{"formula": "MgPd5P", "sg": "P4/mmm", "case": "Mg_{Pd}^{0} (12-fold site), 28-atom cell", "xc": "DFT (PBE)", "electronic DOS in a window of about ±0.4 eV centered on the Fermi energy [states/eV per atom]": 0.253}
{"formula": "FePtNi6", "sg": "P4/mmm", "case": "neutral Pt-on-Ni antisite (next to 4 Fe and 8 Ni), 32-atom cell, from the pure elements", "xc": "DFT (PBEsol)", "energy of formation [eV]": -0.2}
{"formula": "MoB4", "sg": "Immm", "case": "Zn substituting for B, 1 in 20", "xc": "PET-MAD-S 1.6 (machine-learned potential)", "substitutional energy [eV]": 2.0}
{"formula": "CoNiSn4", "sg": "P4/mmm", "xc": "DFT (PBEsol)", "electronic DOS in a window of about ±0.4 eV centered on the Fermi energy [states/eV per atom]": 0.418}
{"formula": "YCoO3", "sg": "R-3c", "case": "(11-20) surface, 8.0 Å film", "xc": "DFT (PBEsol)", "ionisation energy [eV]": 5.2}
{"formula": "ScGa2AlO6", "sg": "R3", "xc": "SevenNet-l3i5 (machine-learned potential)", "formation energy from the elements [eV atom⁻¹]": -2.5}
{"formula": "L10 AuCu", "sg": "P4/mmm", "case": "(110) surface, 6.1 Å film", "xc": "DFT (PBEsol)", "electronic DOS in a window of about ±0.2 eV centered on the Fermi energy [states/eV per atom]": 0.328}
{"formula": "BeTeO4", "sg": "I-4", "xc": "DFT (PBEsol)", "theoretical largest gap near EF [eV]": 2.780, "theoretical gap between the highest occupied and lowest unoccupied levels [eV]": 2.780}
{"formula": "RuPdSi4", "sg": "R-3m", "case": "V_{Ru}^{0}, 24-atom cell, from the pure elements", "xc": "DFT (PBE)", "remark": "doubtful: it includes the strain energy of another functional's geometry", "energy of formation [eV]": 1.9}
{"formula": "Mo2SeS3", "sg": "Cm", "observed": "Mo2SeS3 (alloy, P63/mmc): optical gap 1.79 eV (1 layer, photoluminescence)", "xc": "PBE0@PBE", "theoretical bandgap [eV]": 1.9}
{"formula": "TiGe3N4O2", "sg": "P1", "xc": "MACE-MPA-0 (machine-learned potential)", "transverse sound velocity vt of the polycrystalline aggregate [km/s]": 3.082, "θD^el [K]": 412.9}
{"formula": "Pb3Ge2Si", "sg": "P3m1", "case": "Ge_{Pb}^{0} (next to 1 Ge and 3 Si), 24-atom cell", "xc": "DFT (PBE)", "electronic DOS in a window of about ±0.4 eV centered on the Fermi energy [states/eV per atom]": 0.181}
{"formula": "ZrTiVN3 (11-20) surface", "sg": "P3m1", "case": "7.6 Å film", "xc": "r2SCAN meta-GGA", "electronic DOS in a window of about ±0.2 eV centered on the Fermi energy [states/eV per atom]": 0.516}
{"formula": "BaAg2S2 (11-20) surface", "sg": "P-3m1", "case": "4.4 Å film", "xc": "DFT (PBE)", "surface energy σ [J/m²]": 0.3}
{"formula": "MgGeN2 (11-20) surface", "sg": "P3m1", "case": "9.6 Å film", "xc": "PBE0@PBE", "electron affinity [eV]": 3.3}
{"formula": "4H-SiC", "sg": "P6_3mc", "case": "Al_{Si} (site 1 of 2), under +1% of biaxial strain in the (0001) plane, 1 in 16", "observed": "undoped SiC (4H, P63mc): band gap 3.23 eV (indirect)", "xc": "PBE+D3", "theoretical largest gap near EF [eV]": 2.087, "theoretical gap between the highest occupied and lowest unoccupied levels [eV]": 0.000}
{"formula": "Ga3AlN4 (010) surface", "sg": "Cm", "case": "6.4 Å film", "xc": "DFT (PBE)", "average nearest-neighbor distance ⟨dNN⟩ [Å]": 1.871, "slab thickness between the outermost nuclei [Å]": 4.919, "closest atom–atom distance [Å]": 1.800}
{"formula": "ZnIn2S4", "sg": "I4_1/amd", "observed": "ZnIn2S4 (phase not stated): band gap 2.4 eV", "xc": "PBE0@PBE", "theoretical largest gap near EF [eV]": 3.090, "theoretical gap between the highest occupied and lowest unoccupied levels [eV]": 3.090}
{"formula": "LiAlS2 (11-20) surface", "sg": "P3m1", "case": "9.4 Å film", "xc": "DFT (PBEsol)", "theoretical smallest valence-to-conduction band gap at the same k-point [eV]": 2.479}
{"formula": "ZrTiSi2", "sg": "Pmn21", "xc": "r2SCAN meta-GGA", "electronic DOS in a window of about ±0.4 eV centered on the Fermi energy [states/eV per atom]": 0.339}
{"formula": "Pt2Mo-type VNi2 (001) surface", "sg": "Immm", "case": "11.1 Å film", "xc": "DFT-LDA", "average nearest-neighbor distance ⟨dNN⟩ [Å]": 2.446, "slab thickness between the outermost nuclei [Å]": 9.784, "closest atom–atom distance [Å]": 2.440}
{"formula": "ZnIn2Te2Se2", "sg": "Fmm2", "xc": "DFT (PBE)", "remark": "doubtful: it includes the strain energy of another functional's geometry", "formation energy from the elements [eV atom⁻¹]": -0.5}
{"formula": "CoNiGeSi3 (11-20) surface", "sg": "R3m", "case": "7.7 Å film", "xc": "PET-OMat-S (machine-learned potential)", "surface energy σ [J/m²]": 1.3}
{"formula": "wurtzite CdTe", "sg": "P63mc", "observed": "CdTe (P63mc): band gap 1.47 eV (film, UV-Vis absorption)", "xc": "HSE06@PBE", "theoretical largest gap near EF [eV]": 1.456, "theoretical gap between the highest occupied and lowest unoccupied levels [eV]": 1.456}